Formula  Symmetry  System  experiment  Theory  Calculated energy band gap [eV]
zinc-blende ZnS  -  +2.4% biaxial strain parallel to (001), zero out-of-plane strain  unstrained ZnS (sphalerite, F-43m): band gap 3.7 eV (0 K)  DFT (LDA)  1.79
rock-salt strontium sulfide  -  +1.5% biaxial strain parallel to (001), zero out-of-plane strain  unstrained SrS (Fm-3m): band gap 4.1 eV (298 K)  HSE06@PBE  3.51
NaNCO  R3m  -  -  AM05  4.60
TaTiC  R3m  -  -  r²SCAN+SOC  0.00
fcc Ca  Fm-3m  +1.5% shear strain between [001] and [110]  unstrained Ca (Fm-3m): band gap 0 eV (a metal, no gap)  DFT-r2SCAN  0.00
ordered Sc$_{0.5}$In$_{0.5}$N  P4/mmm  pressurized to 3 GPa  -  DFT-HSE06  1.45
MgO  Fm-3m  -1% biaxial strain in the (001) plane  unstrained MgO (cubic, Fm-3m): band gap 7.5 eV  DFT-HSE06  6.54
Ir$_2$BaP$_2$  I4/mmm  -  -  DFT (LDA)  0.00
wurtzite zinc oxide  P6$_3$mc  -  band gap 3.4 eV (298 K)  HSE06@PBE  2.59
ordered Ta$_{0.5}$Nb$_{0.5}$Al  Fm-3m  keeping the TaNbMo$_2$ lattice  -  DFT-PBE  0.00
rock-salt indium antimonide  -  -  InSb (zinc blende, F-43m): band gap 0.23 eV (literature experimental data extrapolated to 0 K)  DFT (LDA)  0.00
BeBa$_2$N$_2$  I4/mmm  -  -  HSE06@PBE  1.72
D022 vanadium trialuminide  -  -  -  DFT-PBEsol  0.00
B$_2$AsSb  R3m  ε$_{biax}$ = +1.5% in the (11-20) plane  -  DFT-PBEsol  0.46
L12 LuPt3  Pm-3m  -  -  DFT (LDA)  0.00
B2 CdLa  -  pressurized to 3 GPa  -  DFT-PBEsol  0.00
Ga$_2$AgTi  P-6m2  -  -  vdW-DF2  0.00
Al$_3$Ba$_3$SiGe$_2$H$_3$  R3  -  -  DFT-PBE  0.73
6H-SiC  P63mc  +2.4% biaxial strain in the (11-20) plane  unstrained SiC (6H, P63mc): band gap 2.86 eV (300 K)  DFT-PBEsol  1.65
cubic rubidium sulfide  -  uniaxial strain ε = +0.75% along [001]  -  rSCAN  2.22
rock-salt magnesium sulfide  Fm-3m  uniaxial strain ε = -3% along [110]  -  GW (G0W0 from PBEsol)  4.02
antifluorite Na2S  Fm-3m  +1% biaxial strain in the (001) plane  -  GW (G0W0 from PBEsol)  4.15
lithium cyanamide  I4/mmm  +3.6% shear, axes [100] and [001]  -  TPSS  4.24
zinc-blende AlAs  F-43m  -  band gap 2.16 eV (cubic, indirect)  GW (G0W0 from PBEsol)  1.90
antifluorite sodium telluride  -  -  -  GW (G0W0 from PBEsol)  3.42
rock-salt barium selenide  -  -  band gap 3.6 eV  DFT-HSE06  2.77
anti-CdCl2-type caesium oxide  -  pressurized to 4.5 GPa  Cs2O (R-3m): band gap 2.0 eV (n-type)  mBJ  3.11
MgAgAs-type SnAuSc  -  pressurized to 1.5 GPa  -  GW (G0W0 from PBE)  0.18
ordered HgSe$_{0.5}$Te$_{0.5}$  P-4m2  keeping the Cd$_2$SeTe lattice  -  DFT-HSE06  0.00
ZnBa$_2$N$_2$  I4/mmm  -  -  DFT-PBEsol  0.42
rock-salt calcium sulfide  -  -  band gap 4.41 eV  DFT-r2SCAN  2.76
Mg2Si  Fm-3m  -  band gap 0.77 eV (antifluorite, 0 K, indirect)  DFT (LDA)  0.15